Simulation summary

## cubic TiC
WC results
density of states within about 0.4 eV of the Fermi energy: 0.162 states/eV per atom

## defect chalcopyrite Al2CdS4 in I-4
PBEsol results
length of lattice vector a: 5.522 Å
lattice parameter c: 10.14 Å
theoretical density: 3.162 g/cm^3
mean nearest-neighbour distance: 2.299 Å
experiment: a = 5.564, c = 10.32 Å (defect chalcopyrite, 298 K), density = 3.06 g/cm³ (thiogallate)

## B2 ZnY, biaxial ε∥ = -1%, (001) plane
AM05 results
density of states within about 0.2 eV of the Fermi energy: 1.127 states/eV per atom
average band velocity magnitude at EF: 2.914 10⁵ m/s
strain-induced change in total energy: 1.572 meV per atom
average in-plane stress (tensile positive): -0.935 GPa

## Al in Fm-3m, at 2.5 GPa
PET-OMAD-S (machine-learned potential) results
atomic volume: 15.7 Å³ per atom
experiment: Al (Fm-3m) at ambient pressure: volume = 16.60 Å³/atom (diffraction)

## zincblende SiC, under uniaxial strain of +2% in the [110] direction
PET-OMat-S (machine-learned potential) results
strain-induced change in total energy: 5.397 meV per atom
σ (uniaxial, tension positive): 8.258 GPa

## SbI in P6_3/mmc
LDA results
density of states within about 0.2 eV of the Fermi energy: 0.535 states/eV per atom

## Na3ScIn2S6 in C2/m
PBEsol results
transverse elastic wave velocity in the polycrystal: 2.912 km/s
Debye temperature from elastic constants: 352.2 K

## rutile-type SiO2
AM05 results
CBM effective mass: 0.52 mₑ
experiment: SiO2 (amorphous): electron mass = 0.5 m_e (film, tunnelling effective mass, thermally grown thin oxide, Fowler-Nordheim tunnelling)

## rocksalt BaS in Fm-3m
r²SCANh results
theoretical Eg: 3.12 eV
experiment: band gap = 3.78 eV

## BiRbS2 in R-3m
LDA results
CBM effective mass: 0.22 mₑ

## KCl
PBE0@PBE results
theoretical Eg: 7.32 eV
experiment: band gap = 8.5 eV

## Cu2AgRu in P4/mmm
r²SCAN results
remark: doubtful: the cell is unstable against strain in DFT
elastic stiffness constant C11: 313.8 GPa
elastic stiffness constant C12: 37.69 GPa
elastic stiffness constant C13: 147.5 GPa
elastic stiffness constant C33: 319.4 GPa
elastic stiffness constant C44: 84.60 GPa

## zincblende BeS in F-43m, at a pressure of 3 GPa
PBEsol results
bulk modulus B: 109 GPa
experiment: BeS (F-43m) at ambient pressure: bulk modulus = 105 GPa

## InSb
PBEsol results
remark: doubtful
theoretical density: 5.665 g/cm^3
experiment: density = 5.775 g/cm³ (cubic, 300 K)

## bcc Ta
WC results
density of states within about 0.4 eV of the Fermi energy: 1.282 states/eV per atom

## AlGaBAs3 in P3m1, biaxial ε∥ = +2%, (11-20) plane
PBEsol results
atomic volume: 20.3 Å³ per atom

## B2 RuTi, at a pressure of 3 GPa
PBE results
atomic volume: 14.4 Å³ per atom
experiment: RuTi (Pm-3m) at ambient pressure: volume = 14.42 Å³/atom (diffraction)

## ZrHfN2 in P-6m2
PBEsol results
theoretical Eg: 0.00 eV

## Co2LiNaO4 in R-3m, (1,1) superlattice
PET-MAD-S 1.6 (machine-learned potential) results
atomic volume: 8.6 Å³ per atom

## CsCl-type RuSi in Pm-3m, +1.5% uniaxial strain along [110], other dimensions held
PBEsol results
mean nearest-neighbour distance: 2.520 Å
shortest Si–neighbor distance in the first coordination shell: 2.520 Å
longest Si–neighbour distance in the first coordination sphere: 2.545 Å

## half-Heusler PtYSb
LDA results
atomic volume: 22.6 Å³ per atom
experiment: volume = 23.05 Å³/atom (diffraction)

## antiperovskite AuK3O, -1.5% equibiaxial strain in (001), other strain components zero
r²SCAN results
strain-induced change in total energy: 2.827 meV per atom
average in-plane stress (tensile positive): -0.947 GPa

## Ru
GFN1-xTB (tight binding) results
atomic volume: 14.1 Å³ per atom
experiment: volume = 13.57 Å³/atom (diffraction)

## L11 AgSbTe2
PET-OMAD-S (machine-learned potential) results
bulk modulus B: 54 GPa
experiment: AgSbTe2 (rocksalt (B1), disordered Ag/Sb, Fm-3m): bulk modulus = 45 GPa (powder, 300 K, high-pressure X-ray diffraction)

## hexagonal graphite (C), biaxial ε∥ = +1%, (0001) plane
rev-vdW-DF2 results
bulk modulus B: 145 GPa
experiment: C (graphite, P63/mmc): bulk modulus = 33.8 GPa (high-pressure compression)

## Ta2Ag in P-3m1
PBEsol results
atomic volume: 17.5 Å³ per atom

## ZrLi2N2 in P-3m1, biaxial ε∥ = -0.8%, (0001) plane
LDA results
CBM effective mass: 0.65 mₑ

## LiKTe in P4/nmm, at a pressure of 1 GPa
LDA results
CBM effective mass: 0.23 mₑ

## AgI in Fm-3m
PBE+D3(BJ) results
atomic volume: 27.9 Å³ per atom
experiment: AgI (P6mm): volume = 34.45 Å³/atom (diffraction)

## AlLa2Cu3O6 in C2/m
SevenNet-l3i5 (machine-learned potential) results
atomic volume: 15.2 Å³ per atom

## MgO, biaxial ε∥ = -2.4%, (001) plane
PBEsol results
atomic volume: 9.1 Å³ per atom
experiment: unstrained MgO (Fm-3m): volume = 9.34 Å³/atom (300 K, diffraction)

## GaAs
HSE06 results
theoretical Eg: 1.40 eV
experiment: band gap = 1.42 eV (cubic, direct)